{"formula": "tetragonal cadmium diphosphide", "xc": "r²SCAN+D3", "remark": "of the electrons alone, at long wavelengths", "refractive index": 2.99, "birefringence": 0.0944, "expt.": "refractive index = 3.422 (single crystal, at 632.8 nm, in the basal plane, 293 K)"}
{"formula": "Sm-211 (CuSm₂BaO₅)", "case": "on the r2SCAN+D4 structure", "xc": "HSE06", "remark": "on the structure from r²SCAN+D4, of the electrons alone, at long wavelengths", "refractive index": 2.08, "birefringence": 0.0647}
{"formula": "chalcopyrite zinc germanium phosphide", "xc": "BLYP", "remark": "of the electrons alone, at long wavelengths", "refractive index": 3.63, "birefringence": 0.0752, "expt.": "refractive index = 3.14 (at 2300 nm), size of the birefringence = 0.039 (single crystal, positive (ne > no))"}
{"formula": "ZnSm₂BaO₅", "sg": "No. 62", "xc": "LDA", "remark": "of the electrons alone, at long wavelengths", "refractive index": 2.18, "birefringence": 0.0323}
{"formula": "MgNb₂O₆ (magnesium niobate)", "sg": "No. 60", "xc": "HSE06", "remark": "of the electrons alone, at long wavelengths", "refractive index": 2.06, "birefringence": 0.168}
{"formula": "TbPO4", "sg": "I41/amd", "xc": "PBE+D3", "remark": "of the electrons alone, at long wavelengths", "refractive index": 1.82, "birefringence": 0.111, "expt.": "refractive index = 1.866 (at 589 nm, along c)"}
{"formula": "SrGa2O4", "sg": "P21/c", "xc": "LDA", "remark": "of the electrons alone, at long wavelengths", "refractive index": 1.86, "birefringence": 0.0430}
{"formula": "KVO₃ (potassium metavanadate)", "sg": "No. 57", "xc": "r²SCAN+D3", "remark": "of the electrons alone, at long wavelengths", "refractive index": 1.79, "birefringence": 0.124, "expt.": "refractive index = 1.842 (at 589 nm, middle principal value), size of the birefringence = 0.142"}
{"formula": "LiBa4Ta3O12", "sg": "P63mc", "xc": "PBEsol", "remark": "of the electrons alone, at long wavelengths", "refractive index": 2.19, "birefringence": 0.0667}
{"formula": "spinel cadmium chromite", "case": "on the r2SCAN+U structure", "xc": "r²SCAN+U with independent particles and HSE06's gap, at 589 nm", "refractive index": 2.14, "birefringence": 0.000}
{"formula": "rock-salt NaF", "sg": "Fm-3m", "xc": "HSE06", "remark": "of the electrons alone, at long wavelengths", "refractive index": 1.33, "birefringence": 0.000, "expt.": "refractive index = 1.326 (single crystal, average index)"}
{"formula": "monazite neodymium phosphate", "xc": "HSE06+D3", "remark": "of the electrons alone, at long wavelengths", "refractive index": 1.79, "birefringence": 0.0627, "expt.": "refractive index = 1.793 (monazite, at 589 nm, least principal value, natural mineral)"}
{"formula": "wakefieldite (yttrium orthovanadate)", "xc": "HSEsol", "remark": "of the electrons alone, at long wavelengths", "refractive index": 1.95, "birefringence": 0.176, "expt.": "refractive index = 2.1 (tetragonal, single crystal, average index), size of the birefringence = 0.2268 (single crystal, at 589 nm, positive uniaxial)"}
{"formula": "layered perovskite strontium pyroniobate", "sg": "No. 36", "xc": "HSE06+D3", "remark": "of the electrons alone, at long wavelengths", "refractive index": 2.03, "birefringence": 0.100, "expt.": "refractive index = 2.17 (at 589 nm, greatest principal value)"}
{"formula": "α-tellurium dioxide", "xc": "RPBE", "remark": "of the electrons alone, at long wavelengths", "refractive index": 2.20, "birefringence": 0.127, "expt.": "refractive index = 2.26 (at 633 nm), size of the birefringence = 0.16 (paratellurite, single crystal, at 589 nm)"}
{"formula": "samarium aluminate perovskite", "xc": "r²SCAN+D3", "remark": "of the electrons alone, at long wavelengths", "refractive index": 2.02, "birefringence": 0.0415}